First-principles data

With r2SCAN+SOC, we obtain for orthorhombic SbInS<sub>2</sub>Te in #44 (remark: doubtful: it includes the strain energy of another functional's geometry) a formation energy of -0.23 eV per atom.
With DFT (PBEsol), we obtain for Ba3Mn2S8 in R-3m (remark: not the ground state) a volume of 24.1 Å³ per atom.
With MACE-MPA-0 (machine-learned potential), we obtain for Mg2HgS2Se in P3m1 a formation energy of -0.96 eV per atom.
With DFT (PBE), we obtain for SrMgF4 in Cmc21 (+2% biaxial strain in the (001) plane) a volume of 14.2 Å³ per atom. When unstrained SrMgF4 (P21) is measured, the volume is 13.31 Å³/atom (298 K, diffraction).